B2CS [I-42d], (110) surface, 8.8 Å film / HSE06 / calculated minimum direct band gap: 2.204 eV
Bi2 Sb2 Sc2 Te9 [Cm], sheet, 2 layers / N12 / calculated minimum direct band gap: 0.886 eV
Hf1 S2 Se2 Zr1 [Cm], sheet, 2 layers / GLLB-SC / calculated minimum direct band gap: 1.597 eV
(100)-oriented ordered In₀.₄Al₀.₆N surface [C2], 14.6 Å film / PBEsol / calculated minimum direct band gap: 0.808 eV
(112̄0)-oriented K1 Sc1 Se2 surface [R3̄m], 9.9 Å film / HSE06 / calculated minimum direct band gap: 2.339 eV
(101̄0)-oriented hexagonal beryllium nitride surface, 4.9 Å film / HSE06 / calculated minimum direct band gap: 4.040 eV; vs experiment: Be3N2 (Ia-3): band gap = 3.8 eV (film, ellipsometry)
(100)-oriented Hg1 Mg2 Se4 Zn1 surface [I4̄2m], 14.8 Å film / HSEsol / calculated minimum direct band gap: 2.109 eV
(010)-oriented wolframite-type gallium tantalate surface, 11.2 Å film / PBEsol / calculated minimum direct band gap: 3.177 eV
(001)-oriented Se4 Ti5 surface [I4/m], 3.4 Å film / r2SCAN (remark: doubtful: the gap is so narrow that the bands may be crossed or inverted) / calculated minimum direct band gap: 0.079 eV
(100)-oriented As2 Ba1 Cd1 Sr1 surface [Cmc2₁], 6.7 Å film / HSE06 / calculated minimum direct band gap: 0.993 eV
Cl6 K1 V1 [F4̄3m] / LDA / calculated minimum direct band gap: 0.779 eV
Li₂PtH₆ (lithium hexahydridoplatinate(IV)) [Fm3̄m] / r2SCAN / calculated minimum direct band gap: 4.922 eV
Zn2GaNO2 [Cmc21], (100) surface, 4.8 Å film / HSE06 / calculated minimum direct band gap: 3.008 eV
CaBi2O4 [C2/m], (001) surface, 18.3 Å film / r2SCAN+rVV10 / calculated minimum direct band gap: 2.418 eV
Be1 Te3 Zn2, (100) film, about 8 Å thick ({110} on the underlying cubic axes) / HSE06 / calculated minimum direct band gap: 2.843 eV
Rb₂AgBiCl₆ (rubidium silver bismuth chloride) [I4/m], (100) slab, 7.3 Å film / SG4 / calculated minimum direct band gap: 2.987 eV